DFT results

MgAg2GeSe4 (I-42m) | DFT-PBEsol | average volume per atom: 25.3 Å³ per atom
magnesium telluride (R$\bar{3}$m), -0.5% equibiaxial strain in (0001) | MACE-MPA-0+D3(BJ) (machine-learned potential) | softest optical mode frequency at q = 0 (negative if unstable): 64.40 cm-1
Cr3Ir (Pm-3n) | SevenNet-0 (machine-learned potential) | average volume per atom: 12.6 Å³ per atom; vs measured: volume = 12.85 Å³/atom (diffraction)
Fe1 Nb1 Ti2 V2 (C2/m) | PET-OMat-S (machine-learned potential) | average volume per atom: 15.3 Å³ per atom
Be3 Se1 Te4 Zn2 (R3m), -2.25% uniaxial strain parallel to [11$\bar{2}$0] | DFT-r2SCAN | softest optical mode frequency at q = 0 (negative if unstable): 38.39 cm-1
CdPb2S3 (Immm) | DFT-r2SCAN | softest optical mode frequency at q = 0 (negative if unstable): -38.86 cm-1 | average electronic part of the relative permittivity: 11.53 | directionally averaged long-wavelength refractive index: 3.396
Ge1 Ir1 W1 (F$\bar{4}$3m) | HISS+SOC | calculated band gap E$_{g}$: 0.00 eV
Fe1 Ga1 Mg1 (I4mm) | DFT (LDA) (remark: not the ground state) | D(E) averaged from about 0.2 eV below to about 0.2 eV above E$_{F}$: 0.787 states/eV per atom | Fermi velocity averaged over the Fermi surface: 1.739 10⁵ m/s | spin polarization near the Fermi level: -54.82 % | maximum spin magnetic moment on a single atom: 0.539 Bohr magnetons